{"compound": "ordered Cs2MgSn0.5Si0.5", "space_group": "Amm2", "method": "LC-ωPBE+SOC", "remark": "without LO-TO splitting", "highest zone-center phonon [cm-1]": 384}
{"compound": "CsGeSbI6", "space_group": "P312", "system": "at 2 GPa", "method": "PBE0", "remark": "without LO-TO splitting", "highest zone-center phonon [cm-1]": 172}
{"compound": "wurtzite OZn", "space_group": "P6_3mc", "system": "sheared by +1.5% between the [1-100] and [11-20] axes", "measured": "OZn (P63mc): highest zone-centre phonon = 552 cm⁻¹ (the silent B1 mode, at 10 K, by inelastic neutron scattering, on a single crystal)", "method": "PET-OMat-S (machine-learned potential)", "remark": "without LO-TO splitting", "highest zone-center phonon [cm-1]": 513}
{"compound": "In4K", "space_group": "I4/mmm", "method": "HSEsol", "remark": "without LO-TO splitting", "highest zone-center phonon [cm-1]": 173}